First-principles data

Compound & Space group & System & Theory & Remark & Result & measured \\
\hline
Nb$_{3}$Mo$_{3}$PtAl & R3 & - & SevenNet-l3i5 (machine-learned potential) & - & Hill shear modulus 70.59 GPa; VRH-averaged elastic modulus E 190.1 GPa; C$_{11}$ 294.1 GPa; C$_{12}$ 155.8 GPa; C$_{13}$ 168.2 GPa; C$_{33}$ 284.2 GPa & - \\
InAlPSb & R3m & uniaxial [11$\bar{2}$0] strain of +2% & DFT-PBEsol & doubtful: the gap is so narrow that the bands may be crossed or inverted & calculated smallest direct gap 0.030 eV & - \\
Sc2InGaO6 & R3 & - & DFT-PBE & - & lattice constant a 5.333 Å; cell parameter along the c axis 14.32 Å; calculated density 5.232 g cm⁻³; ⟨d$_{NN}$⟩ 2.038 Å; shortest Ga nearest-neighbour distance 1.982 Å; d$_{max}$ from Ga to its first coordination shell 2.123 Å & - \\
ordered Zr$_{0.25}$Ti$_{0.75}$O$_{2}$ & P2/m & under biaxial strain of +1.5% in the (100) plane & DFT-PBE & - & calculated band-gap energy 1.9 eV & - \\
YSc$_{2}$AlN$_{4}$ & P2/m & uniaxial [010] strain of -3% & DFT-PBEsol & - & lattice constant a 5.553 Å; lattice constant b 3.085 Å; cell parameter along the c axis 5.598 Å; calculated density 4.837 g cm⁻³; ⟨d$_{NN}$⟩ 2.174 Å; shortest Sc nearest-neighbour distance 2.162 Å & - \\
ordered Mg$_{0.5}$Zn$_{0.5}$O & Cm & - & DFT-PBEsol & - & lattice constant a 11.76 Å; lattice constant b 3.269 Å; cell parameter along the c axis 7.621 Å; calculated density 4.261 g cm⁻³; ⟨d$_{NN}$⟩ 1.969 Å; ∠(a, c) of the conventional cell 103.9 degrees & - \\
V$_{4}$TaC$_{5}$ & I4/mmm & - & DFT-PBEsol & - & atomic volume 9 Å3/atom & - \\
Mn3NiSb3As5 & Pm & - & PET-OMat-S (machine-learned potential) & not the ground state; without LO-TO splitting & highest Γ-point phonon frequency 316 cm⁻¹ & - \\
rock-salt ZrC & Fm-3m & - & DFT-PBEsol & - & atomic volume 13 Å3/atom & volume 12.98 Å³/atom (298 K, diffraction) \\
δ-AuSn & P63/mmc & - & DFT-r2SCAN & - & enthalpy of formation -0.2 eV atom⁻¹ & formation enthalpy -30.5 kJ/mol (at 273 K, by metal solution calorimetry) \\
TaTiN$_{2}$ & Imm2 & - & DFT-PBEsol & - & atomic volume 10 Å3/atom & - \\
CoNi$_{3}$Si$_{4}$ & R3 & - & DFT-PBEsol & - & lattice constant a 6.290 Å; cell parameter along the c axis 7.648 Å; calculated density 6.602 g cm⁻³; ⟨d$_{NN}$⟩ 2.329 Å & - \\
In$_{7}$Te$_{10}$ & R32 & - & DFT-PBE & - & calculated density 5.181 g cm⁻³; ⟨d$_{NN}$⟩ 2.818 Å; lattice constant a 15.44 Å; cell parameter along the c axis 19.36 Å; mean distance between the indium site and the 4 closest atoms 2.859 Å & a = 14.873, c = 18.91 Å (diffraction) \\
ordered Zr$_{0.75}$Ti$_{0.25}$O$_{2}$ & P$\bar{4}$m2 & at 10 GPa & GW (G0W0@PBE) & - & calculated smallest direct gap 3.983 eV & - \\
GeBiSbTe4 & C2/m & -2.4% biaxial strain in the (001) plane, other dimensions held & DFT-PBEsol & doubtful & strain energy 14.93 meV/atom & - \\
ZnLa2TiO6 & R-3 & - & PBE+U & - & calculated smallest direct gap 3.451 eV & ZnLa2TiO6 (P21/c): band gap 3.9 eV (powder, diffuse reflectance) \\
ordered Mg$_{0.75}$Zn$_{0.25}$O & Imm2 & uniaxial [100] strain of -2% & rigid-ion Morse (force field) & - & atomic volume 11 Å3/atom & - \\
Fe$_{4}$CoMn & Pm & - & PET-OMat-S (machine-learned potential) & - & lowest zone-centre optic mode frequency (negative when imaginary) 136.6 cm⁻¹ & - \\
AgCu2Al & F-43m & on the lattice of AgCu2Sn & rev-vdW-DF2 & - & density of states N(E) averaged over approximately E$_{F}$ ± 0.2 eV 0.303 states/eV per atom; average Fermi velocity 11.88 10⁵ m/s & - \\
WCrO$_{6}$ & P4/mmm & under biaxial strain of -1% in the (001) plane & DFT-PBE & - & magnetic moment per atom 0.0 μB/atom & - \\
tetragonal ScCsRb$_2$F$_6$ & I4/m, No. 87 & +2.4% biaxial (110) strain at constant perpendicular cell length & DFT (LDA) & - & m$_{e}$* 0.49 mₑ & - \\
BaZnSbF & P4/nmm & - & DFT-PBE & - & C$_{44}$ 7.34 GPa; Poisson's ratio (Voigt–Reuss–Hill average) 0.358; polycrystalline longitudinal sound velocity 3.193 km/s; polycrystalline transverse sound velocity 1.502 km/s; θ$_{D}$^el 172.9 K & - \\
ThGa$_{2}$ & I4$_{1}$/amd & (001) plane strained biaxially by +1.6%, remaining dimensions unchanged & AM05 & - & strain energy 7.466 meV/atom; mean in-plane stress (negative in compression) 3.558 GPa & - \\
GaAl$_{2}$N$_{3}$ & P6$_{3}$mc & shear strain of +1.8% between the [1$\bar{1}$00] and [0001] directions & PBE+D4 & - & m$_{e}$* 0.25 mₑ & - \\